We ran PBEsol+DMFT on NbCo2Cu (space group Fm-3m, no. 225) (cell parameters taken from NbCo2Al) and found that its theoretical energy gap is 0.00 eV. We ran DFT (r2SCAN) on Rb2AuBr (space group Fm-3m, no. 225) (cell parameters taken from Cs2AuBr) and found that its theoretical energy gap is 3.41 eV. When BaLaZn2Si2 (space group P-3m1, no. 164) (biaxially strained by -2% in the (0001) plane) is calculated with hybrid DFT (HSE06), the theoretical energy gap is 0.00 eV. When MgCd5S3Se3 (space group P3m1) is calculated with evGW0@PBEsol, the theoretical energy gap is 1.87 eV. When HSbS2 (space group C2/m, no. 12) (biaxially strained by +0.8% in the (010) plane) is calculated with DD-PBE0+SOC, the theoretical energy gap is 1.95 eV. When Mg2Cd (space group C2/c, no. 15) (cell parameters taken from Mg2Rh) is calculated with hybrid DFT (HSE06), the theoretical energy gap is 0.00 eV. When In2ZrF6 (space group P-3m1, no. 164) is calculated with DFT (r2SCAN), the theoretical energy gap is 3.37 eV. We ran hybrid DFT (HSE06) on Y2ScAlO6 (space group R-3) and found that its theoretical energy gap is 6.12 eV. We ran MS0 on Be5Pt (space group F-43m, no. 216) (biaxially strained by -3.6% in the (001) plane) and found that its theoretical energy gap is 0.00 eV. We ran DFT (r2SCAN) on In2AlGaTe4 (space group Cm) and found that its theoretical energy gap is 0.71 eV. When Hf2TaN (space group Cmmm, no. 65) is calculated with r²SCAN+SOC, the theoretical energy gap is 0.00 eV. We ran HISS on Ag3AsSe4 (space group P-43m, no. 215) (biaxially strained by -0.8% in the (111) plane) (remark: doubtful) and found that its theoretical energy gap is 0.78 eV. We ran GW (G0W0 from HSE06) on Mg2GeSiN4 (space group I-4, no. 82) and found that its theoretical energy gap is 5.30 eV. When Ta2WRu2 (space group I4mm, no. 107) (cell parameters taken from Ta2WMo2) is calculated with hybrid DFT (HSE06), the theoretical energy gap is 0.00 eV. When ZrO2 (space group C2/m) is calculated with DD-RSH-CAM, the theoretical energy gap is 7.60 eV. Measurements on ZrO2 (P21/c) find a band gap of 5.5 eV. We ran hybrid DFT (HSE06) on silver antimony disulfide (space group Pnma, no. 62) and found that its theoretical energy gap is 2.03 eV. In experiments on AgSbS2 (miargyrite, monoclinic, Cc), the band gap is 1.72 eV (powder, diffuse reflectance spectroscopy).